Computed values

| formula | symmetry | case | functional | remark | highest zone-center phonon [cm⁻¹] | observed |
|---|---|---|---|---|---|---|
| tetragonal HfGeO$_{4}$ | I$\bar{4}$m2, No. 119 | - | PBEsol | without LO-TO splitting | 740 | - |
| MgIn2HfO6 | P-3m1 | +0.75% uniaxial strain along [11-20] | r2SCAN | without LO-TO splitting | 686 | - |
| trigonal ordered WSe$_{0.5}$Te$_{1.5}$ | P3m1, No. 156 | - | rVV10 | without LO-TO splitting | 258 | - |
| 2H-WS$_{2}$ | P6$_{3}$/mmc, No. 194 | - | GFN1-xTB (tight binding) | doubtful: it relaxed to a cell whose proportions differ from the given one's by over 8%; without LO-TO splitting | 450 | highest zone-centre phonon 438.3 cm⁻¹ (powder, 300 K, infrared reflectance) |
| orthorhombic AgSn$_{8}$Sb | C222, No. 21 | - | MACE-MPA-0 (machine-learned potential) | without LO-TO splitting | 123 | - |
| CuMn2BiSe4 | Cm | - | PET-OMat-S (machine-learned potential) | without LO-TO splitting | 210 | - |
| tetragonal YBa$_{2}$NbO$_{6}$ | P4/mmm, No. 123 | - | SevenNet-l3i5 (machine-learned potential) | without LO-TO splitting | 753 | YBa2NbO6 (Fm-3m): highest zone-centre phonon 806 cm⁻¹ (powder, Raman) |
| Sn2PbSi | Pmm2 | - | PET-OMat-S (machine-learned potential) | without LO-TO splitting | 287 | - |
| AlB2-type LuSi$_{2}$ | - | - | MACE-MPA-0 (machine-learned potential) | without LO-TO splitting | 433 | - |
| cubic CsPbI$_{3}$ | - | at 1 GPa | PBEsol | without LO-TO splitting | 97 | - |
| AlB2-type TiB2 | P6/mmm | - | PET-OMAD-S (machine-learned potential) | without LO-TO splitting | 886 | - |
| tetragonal Cs$_{2}$RbF$_{3}$ | I4/mmm, No. 139 | +2.4% biaxial strain in the (110) plane | PBE | without LO-TO splitting | 174 | - |
| Pb2FeTaO6 | Pmm2 | - | PET-OMat-S (machine-learned potential) | not the ground state; without LO-TO splitting | 692 | - |
| orthorhombic SnPt$_{3}$S$_{4}$ | Pmmm, No. 47 | - | PET-OMAD-S (machine-learned potential) | without LO-TO splitting | 447 | - |
| δ′-NbN | P63/mmc | +1.6% biaxial strain in the (0001) plane | MACE-MPA-0 (machine-learned potential) | without LO-TO splitting | 619 | - |
| monoclinic ordered In$_{0.5}$Al$_{1.5}$O$_{3}$ | Cm, No. 8 | - | MACE-MPA-0 (machine-learned potential) | without LO-TO splitting | 800 | - |